Crystal; Symmetry; Theory; Result; experiment
vanadium rhenium boride VRe6B3; P63mc; DFT-r2SCAN; volume 11.7 Å³ per atom; -
RbNaSnS2; Pnma; r²SCAN+rVV10; formation energy per atom -1.07 eV/atom; -
copper tantalum telluride (Cu3TaTe4); P-43m; DFT-HSE06; calculated electronic band gap 1.79 eV; -
monoclinic Cr5Te8; C2/m; DFT-PBE; "largest local moment 3.06 μB; Js 0.51 T; Fermi-level spin polarization magnitude 67 %; min(E_non-FM) − EFM 4 meV per magnetic atom"; CrTe1.6 (alloy, C2/m): saturation moment per atom 0.9231 μB (saturation magnetization)
titanium vanadium carbide Ti2VC2; C2/c; DFT-r2SCAN; volume 11.5 Å³ per atom; -
LiAg2VS4; P-42m; DFT-r2SCAN; "density 3.80 g/cm³; cohesive energy (E_coh) 3.65 eV/atom"; -
rhombohedral lanthanum tungsten nitride; -; DFT-r2SCAN; electronic contribution to the dielectric constant from r2SCAN 11.50; -
lutetium mercury sulfide Lu2HgS4; Fd-3m; DFT-r2SCAN; calculated direct band gap 0.63 eV; -
lanthanum nickel silicide LaNi4Si; Cmmm; DFT-r2SCAN; calculated electronic band gap 0.00 eV; -
alpha-sodium aluminate; -; r²SCAN0; "calculated direct band gap 8.33 eV; density 3.70 g/cm³; energy relative to competing phases 21 meV atom⁻¹"; density 3.61 g/cm³ (α-NaFeO2 type, high-pressure form, synthesised at 110 kbar and 900 C)
Ti-Co-Cu compound Ti4Co3Cu; Im-3m; DFT-r2SCAN; volume 13.6 Å³ per atom; -
MgAl6P6Te; P63; DD-RSH-CAM with spin-orbit coupling; calculated electronic band gap 2.88 eV; -
K2VAsO5; Pm; DFT-r2SCAN; energy relative to competing phases 28 meV atom⁻¹; -
RbInBr2; Pnma; G0W0 with the Bethe-Salpeter equation (from r²SCAN); "lowest direct excitonic transition energy from G₀W₀ and the Bethe–Salpeter equation 4.33 eV; calculated binding energy of the exciton associated with the optical gap 0.61 eV"; -
copper platinum fluoride CuPtF6; P-1; DFT-PBE; calculated electronic band gap 0.19 eV; -
cesium triiodide (CsI3); R-3m; r²SCAN+rVV10; formation energy per atom -0.93 eV/atom; CsI3 (orthorhombic, Pnma): formation enthalpy -361 kJ/mol